DFT results

Crystal; Space group; Theory; Volume per atom [Å³ per atom]; observed
ZnIn₂S₄; P4̄2m, #111; hybrid DFT (HSE06); 24.3; ZnIn2S4 (R3m): volume = 22.90 Å³/atom (diffraction)
ScPd₆PbGe; P6̄, #174; SCAN+rVV10; 16.2; -
ScZrSe₃; P6̄c2, #188; DFT (r2SCAN); 24.4; -
ScVFe2; P4/mmm; DFT (PBEsol); 12.9; -
NbRuSi; P-62m; DFT (r2SCAN); 14.7; -
Ti₅Ni₆Al; Immm, #71; DFT (r2SCAN); 13.0; -
CdHgZn8S2Te8; Cm; Stillinger-Weber (force field); 27.4; -
IrPt₂AgO₆; R3, #146; MS1; 11.9; -